{"formula": "TlAg2GdS3", "sg": "Pnma", "xc": "PBE+U", "largest spin moment on one atom [μB]": 6.860}
{"formula": "shandite Sn2Co3S2", "xc": "r²SCAN", "largest spin moment on one atom [μB]": 0.427, "observed": "ordered moment 0.3 μB (rhombohedral shandite, for Co, earlier transport measurements as cited)"}
{"formula": "IrRuCl6", "case": "sheet, +2% uniaxial strain along a shortest lattice vector", "xc": "r²SCAN", "largest spin moment on one atom [μB]": 0.772}
{"formula": "KFeCr2O8", "sg": "C2/m", "case": "-2% biaxial strain in the (001) plane", "xc": "PBE", "largest spin moment on one atom [μB]": 3.870, "energy relative to the unstrained cell [meV/atom]": 3.762, "mean in-plane stress, positive in tension [GPa]": -1.681}
{"formula": "VHf11O24", "sg": "Pmm2", "xc": "HSE06", "largest spin moment on one atom [μB]": 0.786}
{"formula": "rutile-type iron(II) fluoride", "case": "sheared by +1.12% between the [110] and [001] axes", "xc": "PBE", "largest spin moment on one atom [μB]": 3.313, "energy relative to the unstrained cell [meV/atom]": 0.159, "shear stress [GPa]": 0.359, "observed": "unstrained FeF2 (P42/mnm): ordered moment 4.05 μB (for Fe, at a low temperature)"}
{"formula": "wolframite nickel tungstate", "case": "under uniaxial strain of -0.75% in the [001] direction", "xc": "PBEsol+U", "largest spin moment on one atom [μB]": 1.790, "observed": "NiWO4 (P2/c): ordered moment 2.25 μB (for Ni, by neutron diffraction, on a single crystal)"}
{"formula": "C15 Co2Ti", "xc": "LDA", "largest spin moment on one atom [μB]": 0.000}
{"formula": "WRuO5", "sg": "I4mm", "case": "sheared by +2.25% between the [100] and [001] axes", "xc": "HSE06", "largest spin moment on one atom [μB]": 1.016}
{"formula": "CrCoCl6", "case": "2D slab", "xc": "PBE", "largest spin moment on one atom [μB]": 2.720}
{"formula": "MnMgNa2F7", "sg": "Imma", "xc": "PBE+U", "largest spin moment on one atom [μB]": 3.810}
{"formula": "Cr2Rb2Cs4O7", "sg": "P21/c", "xc": "r²SCAN", "largest spin moment on one atom [μB]": 1.800}
{"formula": "HfNi12Ga3", "sg": "P4/mmm", "case": "+1% biaxial strain in the (001) plane", "xc": "LDA", "largest spin moment on one atom [μB]": 0.000, "energy relative to the unstrained cell [meV/atom]": 1.314, "mean in-plane stress, positive in tension [GPa]": 2.016}
{"formula": "Sc2BiFeO6", "sg": "R3", "case": "+1.5% biaxial strain in the (11-20) plane", "xc": "PBEsol", "largest spin moment on one atom [μB]": 3.931, "energy relative to the unstrained cell [meV/atom]": 3.217, "mean in-plane stress, positive in tension [GPa]": 3.035}
{"formula": "ordered TiTa0.5Nb0.5O4", "sg": "Pnc2", "xc": "LDA", "largest spin moment on one atom [μB]": 0.005}
{"formula": "VCo3AsO8", "sg": "C2/m", "xc": "PBE+U", "largest spin moment on one atom [μB]": 2.730}
{"formula": "gadolinium oxybromide", "sg": "P4/nmm", "xc": "LAK", "largest spin moment on one atom [μB]": 6.703}
{"formula": "cadmium chromium selenide", "sg": "Fd-3m", "case": "with the lattice vectors of CuCr2Se4", "xc": "PBEsol", "largest spin moment on one atom [μB]": 2.953}
{"formula": "zircon gadolinium vanadate", "case": "(110)-plane biaxial strain: -1%", "xc": "LAK", "largest spin moment on one atom [μB]": 6.702}
{"formula": "CdCo3Mn4O12", "sg": "Im-3", "xc": "r²SCAN", "largest spin moment on one atom [μB]": 3.480}
{"formula": "SnCoAg2O4", "sg": "C2/m", "case": "spins antiparallel between neighbouring (110) planes", "xc": "PW91+U", "largest spin moment on one atom [μB]": 2.717}
{"formula": "CoRh2O4", "sg": "Fd-3m", "case": "-1.5% biaxial strain in the (001) plane", "xc": "PBE", "largest spin moment on one atom [μB]": 2.252, "energy relative to the unstrained cell [meV/atom]": 4.165, "mean in-plane stress, positive in tension [GPa]": -3.758, "observed": "unstrained CoRh2O4 (cubic spinel, Fd-3m): ordered moment 3.11 μB (for Co, 4 K, neutron powder diffraction)"}
{"formula": "VZnLa2O6", "sg": "P4/mmm", "xc": "HSE06", "largest spin moment on one atom [μB]": 0.940}
{"formula": "Mn2LaKO6", "sg": "P4/mmm", "case": "ferromagnetic configuration", "xc": "PBEsol", "largest spin moment on one atom [μB]": 2.650}